{"formula": "Ac2SeTeF2", "sg": "P-3m1", "xc": "PBEsol", "lowest optical phonon frequency at Γ (imaginary shown as negative) [1/cm]": 62.41, "ε∞ (isotropic average)": 6.365, "polarization-averaged long-wavelength refractive index": 2.523}
{"formula": "AlO", "sg": "Imm2", "case": "-3% biaxial strain in the (010) plane, other dimensions held", "xc": "HSE06", "computed energy band gap [eV]": 2.94}
{"formula": "ordered Cs₀.₅Rb₀.₅CaSb", "sg": "P4mm", "xc": "vdW-DF3-opt1", "remark": "doubtful", "harmonic mean of the directional hole effective masses [mₑ]": 2.941}
{"formula": "Au₄Ag₂Cd₃", "sg": "C2/m", "case": "-1.6% isotropic strain within the (010) plane", "xc": "HLE17", "electronic density of states near the Fermi level (within about 0.2 eV) [states/eV per atom]": 0.287}
{"formula": "CaZnBiSb", "sg": "I4/mmm", "case": "+1% isotropic strain within the (100) plane", "xc": "LDA", "electronic density of states near the Fermi level (within about 0.2 eV) [states/eV per atom]": 0.178}
{"formula": "ScHfAu₄Si₂", "sg": "Amm2", "case": "fixed ScHfPt₄Si₂ cell", "xc": "r2SCAN", "θD from elastic constants [K]": 292.5}
{"formula": "ZrSn3S5Te3", "sg": "P3m1", "xc": "r2SCAN+D3(BJ)", "electronic density of states near the Fermi level (within about 0.4 eV) [states/eV per atom]": 0.217}
{"formula": "Ge (germanium)", "sg": "R3̄m", "experiment": "Ge (Fd-3m): volume 22.63 Å³/atom (298 K, diffraction)", "xc": "r2SCAN", "cell volume per atom [A^3/atom]": 19.3}
{"formula": "BaMnAs", "sg": "P4/nmm", "xc": "rev-vdW-DF2+SOC", "computed energy band gap [eV]": 0.00}
{"formula": "CuCd2GaS4", "sg": "Pmn21", "xc": "PBEsol", "electron effective mass [mₑ]": 0.11}
{"formula": "MnCu₄S₅", "sg": "I4̄", "case": "-2% isotropic strain within the (001) plane", "xc": "HSE06", "electronic density of states near the Fermi level (within about 0.2 eV) [states/eV per atom]": 0.253, "spin polarization near EF [%]": 94.91, "largest atomic spin magnetic moment [μ_B]": 3.255}
{"formula": "RaNiCl₆", "sg": "R3̄m", "xc": "PET-MAD-S 1.6 (machine-learned potential)", "elastic stiffness coefficient c44 [GPa]": 13.82, "ν (Hill average)": 0.287, "vL (polycrystal) [km/s]": 3.245, "transverse acoustic velocity vT in polycrystalline form [km/s]": 1.775, "θD from elastic constants [K]": 199.7}
{"formula": "Ca2SSe", "sg": "I-42d", "xc": "PET-OMat-S (machine-learned potential)", "cell volume per atom [A^3/atom]": 33.5}
{"formula": "SrMg2Zn2", "sg": "I4/mmm", "xc": "r2SCAN", "lowest optical phonon frequency at Γ (imaginary shown as negative) [1/cm]": 100.5}
{"formula": "AgMnO₂", "sg": "P1̄", "xc": "PBEsol", "cell volume per atom [A^3/atom]": 12.1}
{"formula": "TaRh3Co3Al", "sg": "Amm2", "case": "+1.5% shear strain between [001] and [010]", "xc": "TM", "electronic density of states near the Fermi level (within about 0.2 eV) [states/eV per atom]": 0.858}
{"formula": "CsSe₃", "sg": "P1̄", "xc": "HSE06", "computed Eg^dir [eV]": 1.861}
{"formula": "ZrMn₃Pd₁₂", "sg": "P4/mmm", "xc": "SevenNet-0 (machine-learned potential)", "lowest optical phonon frequency at Γ (imaginary shown as negative) [1/cm]": 47.98}
{"formula": "C₇H₆FN₃O₄S₂", "sg": "P1", "case": "+2.4% isotropic strain within the (001) plane", "xc": "HSE06+D3", "remark": "doubtful", "electron effective mass [mₑ]": 7.35}
{"formula": "C₂H₆N₁₀O₂", "sg": "P1̄", "case": "+2% isotropic strain within the (001) plane", "experiment": "unstrained C2H6N10O2 (P-1): volume 8.73 Å³/atom (153 K, diffraction)", "xc": "r2SCAN+D4", "cell volume per atom [A^3/atom]": 9.1}
{"formula": "FeRuIr₄", "sg": "P2/m", "xc": "PBEsol", "crystallographic density Dx [g/cm^3]": 19.00, "mean nearest-neighbour (NN) spacing [angstrom]": 2.617, "cell parameter a [angstrom]": 4.620, "b [angstrom]": 2.681, "lattice parameter c [angstrom]": 6.529, "cell angle beta (conventional cell) [degrees]": 90.34}
{"formula": "TiCo₅", "sg": "F4̄3m", "case": "fixed HfCo₅ cell", "xc": "r2SCAN", "remark": "doubtful", "bulk modulus B0 [GPa]": 138}
{"formula": "Ga4Al2As3Sb3", "sg": "P3m1", "xc": "r2SCAN", "elastic stiffness coefficient c44 [GPa]": 33.82, "ν (Hill average)": 0.247, "empirical-model Hv [GPa]": 5.663, "vL (polycrystal) [km/s]": 4.759, "transverse acoustic velocity vT in polycrystalline form [km/s]": 2.760, "θD from elastic constants [K]": 308.1}
{"formula": "Ti₂Ir₃CuSi₄", "sg": "P4̄m2", "xc": "OFR2", "electronic density of states near the Fermi level (within about 0.2 eV) [states/eV per atom]": 0.651}